DFT results

Within vdW-DF-cx, Pb2NiSe2Te (space group P3m1) is found to have a mean density of states in a window of roughly ±0.2 eV centred on EF of 0.541 states/eV per atom.
Within PET-OMat-S (machine-learned potential), alpha-LiGaO2 (space group R-3m) (-1.5% uniaxial strain along [0001], other dimensions held) is found to have a softest optical mode frequency at q = 0 (negative if unstable) of 199.2 cm-1.
Within DFT-r2SCAN, monoclinic SrBiO3 (+4.5% biaxial strain in the (001) plane) is found to have a distance from Bi to its farthest first-shell neighbor of 2.431 Å and a strain component in the direction normal to (001) of -2.868 %.
ordered Ti0.5Zr0.5C (space group P63mc) was studied in DFT (LDA), where its electron band mass equals 0.28 m₀.
Pd14Ni6Bi7 (space group R-3) was studied in DFT-PBE, where its a-axis lattice constant equals 12.12 Å and its lattice constant c equals 11.06 Å.
ordered BaZr0.5Ti0.5O3 (space group P4/mmm) was studied in PBEsol+U, where its theoretical VBM–CBM gap equals 2.2 eV. When BaZr0.5Ti0.5O3 (alloy, Pm-3m) is measured, the band gap is 3.3 eV (diffuse reflectance).
Within AM05, BaPd2P2 (space group P4/mmm) (remark: doubtful: it includes the strain energy of another functional's geometry) is found to have a formation energy per atom of -0.8 eV per atom.
14H-SiC (space group P3m1) (+1.6% biaxial strain in the (0001) plane) was studied in DFT-PBEsol, where its mean atomic volume equals 11 A^3/atom. In the lab, unstrained SiC (P3m1) shows a volume of 10.35 Å³/atom (diffraction).